crystal	symmetry	functional	calculated VBM–CBM gap [eV]	expt.
Pt2SeS	P-4m2	DFT-HSE06	1.38	-
SbSiTe3	R-3	DFT-HSE06	0.92	band gap 0.6 eV (powder, optical absorption edge)
BiSb2Te3	P-3m1	HSE06+D3	0.00	-
gadolinium aluminum oxide Gd3AlO	P4/mbm	DFT-HSE06	0.00	-